DFT results

Ga3InN (Pm-3m, cubic) by GGA-PBEsol => mean atomic volume 16.7 Å³/atom
fcc Ca (Fm-3m) by GGA-PBE => mean atomic volume 40.0 Å³/atom [observed: volume 43.93 Å³/atom (298 K, diffraction)]
InAlPAs (Pmm2) by GGA-PBEsol => mean atomic volume 24.0 Å³/atom
NiAs-type ScTe, -1.2% uniaxial strain parallel to [0001] by r²SCAN => mean atomic volume 25.7 Å³/atom
ordered Zn0.75Hg0.25Te (P-43m, cubic) by GGA-PBEsol => mean atomic volume 29.5 Å³/atom
sphalerite ZnTe, -0.5% isotropic strain within the (110) plane by GGA-PBEsol => mean atomic volume 27.7 Å³/atom [observed: unstrained ZnTe (F-43m): volume 28.22 Å³/atom (diffraction)]
SnZn2O3 (I4/mmm, tetragonal) by SevenNet-l3i5 (machine-learned potential) => mean atomic volume 12.7 Å³/atom
Al3P2As (Imm2) by TPSS => mean atomic volume 21.5 Å³/atom